Hf2ZrNbO8 (space group Pmm2) was studied in DFT-PBEsol, where its E_form equals -3.31 eV atom⁻¹.
MnFe6Pt2Pd (space group P4mm) ([001] axis strained uniaxially by +1%) was studied in DFT-PBEsol, where its density of states within about 0.2 eV of the Fermi energy equals 0.906 states/eV per atom, its near-EF spin polarization equals -18.22 %, its maximum local spin moment equals 2.880 μB, its strain energy per atom equals 0.506 meV/atom and its σ (uniaxial, tension positive) equals 1.167 GPa.
ordered Hf0.5Ti0.5N (space group P4/mmm) was studied in LAK, where its density of states within about 0.2 eV of the Fermi energy equals 0.422 states/eV per atom and its mean Fermi velocity ⟨vF⟩ equals 7.199 10⁵ m/s.
Within DFT-PBEsol, Pt3Ag (space group Cmmm) (remark: doubtful) is found to have a mean Fermi velocity ⟨vF⟩ of 4.587 10⁵ m/s.
Li7TaO6 (space group R3) ([0001] axis strained uniaxially by +4.5%) was studied in PET-MAD-S 1.6 (machine-learned potential), where its atomic volume equals 9.3 Å3/atom.
Within DFT-PBE, Ge2N2O (space group Cmc21) (-1% equibiaxial strain in (100)) is found to have an atomic volume of 14.0 Å3/atom. When unstrained Ge2N2O (Cmc21) is measured, the volume is 13.68 Å³/atom (diffraction).
Within SevenNet-0 (machine-learned potential), InTe (space group Fm-3m) (-1% biaxial strain in the (001) plane) is found to have a strain energy per atom of 1.367 meV/atom and a mean in-plane stress (negative in compression) of -0.720 GPa.
Within PBE0@PBE, distorted antiperovskite Ca3NAs (+1.5% equibiaxial strain in (010)) is found to have a calculated smallest direct gap of 2.608 eV.
Within PBE+D3(BJ), BaCdOSe (space group Pm) is found to have a calculated energy gap of 0.38 eV.
SrSnO2 (space group R3m) was studied in DFT-PBE (remark: without LO-TO splitting), where its highest phonon wavenumber at q = 0 (without LO–TO splitting) equals 476 cm^-1.
Ni3Cu4 (space group C2/m) was studied in MEAM (force field) (remark: without LO-TO splitting), where its highest phonon wavenumber at q = 0 (without LO–TO splitting) equals 270 cm^-1.
cubic CsCdCl3 (+3% (001) biaxial strain, out-of-plane dimension fixed) was studied in DFT-PBEsol, where its total (electronic + ionic) dielectric constant equals 17.2.
Within DFT-PBE, NiAs-type MnSe (space group P63/mmc) (+1% uniaxial strain along [1-100]) is found to have a magnetization M of 0.00 μB per atom.
Sc2AlBi3 (space group P-6m2) was studied in SevenNet-l3i5 (machine-learned potential), where its atomic volume equals 28.0 Å3/atom.
Within DFT-PBE, TiNbO4 (space group Cmmm) ([001] axis strained uniaxially by +1%) is found to have a unit-cell parameter a of 6.666 Å, a b-axis lattice constant of 6.794 Å, a c-axis length of 3.017 Å, a density ρ of 4.977 g/cc, a mean nearest-neighbor separation of 2.008 Å and a minimum first-shell coordination distance d_min of O of 1.996 Å.
Within DFT (LDA), ordered BiSbSe1.5S0.5Te (space group Cm) is found to have an atomic volume of 27.7 Å3/atom.
HfNbGe2O8 (space group I-4m2) was studied in DFT-PBE (remark: doubtful), where its density of states within about 0.4 eV of the Fermi energy equals 0.306 states/eV per atom.
Within DFT-PBE, Si2N2O (space group Cmc21) (+1.2% uniaxial strain along [010]) is found to have a lowest zone-centre optic mode frequency (negative when imaginary) of 170.6 cm^-1, an average electronic part of the relative permittivity of 3.360 and a long-wavelength refractive index n∞ averaged over polarisation directions of 1.833. In experiments on unstrained Si2N2O (sinoite, Cmc21), the refractive index is 1.74 (at 589 nm, least principal value).
Al2NP (space group P3m1) (+2% equibiaxial strain in (11-20)) was studied in DFT-PBE, where its strain energy per atom equals 7.652 meV/atom and its mean in-plane stress (negative in compression) equals 4.147 GPa.
GaScAl2O6 (space group Pmma) (Pmma order with 67% unlike pairs) was studied in DFT-PBEsol, where its energy relative to the Imm2 ordering equals 12.27 meV/atom.
Sr2HfRuO6 (space group P4/mmm) (at 5 gigapascals) was studied in DFT-PBE, where its unit-cell parameter a equals 4.005 Å, its c-axis length equals 8.055 Å, its density ρ equals 7.080 g/cc, its mean nearest-neighbor separation equals 2.154 Å, its minimum first-shell coordination distance d_min of Sr equals 2.797 Å and its maximum first-shell Sr–neighbour separation r_max equals 2.883 Å.
Within DFT (LDA), MgSc7 (space group P-6m2) (-1.2% biaxial strain in the (0001) plane) is found to have an out-of-plane strain ε⊥ for the (0001) orientation of 0.831 %.
Within PBE+U, Sr5Fe2BiO10 (space group I4/mmm) is found to have a magnetization M of 0.50 μB per atom.
A nanosheet of SbVSe4 (fixed SbNbSe4 cell) was studied in DFT-PBE (remark: doubtful), where its mean nearest-neighbor separation equals 2.579 Å and its average of the 6 shortest interatomic distances from the V site equals 2.555 Å.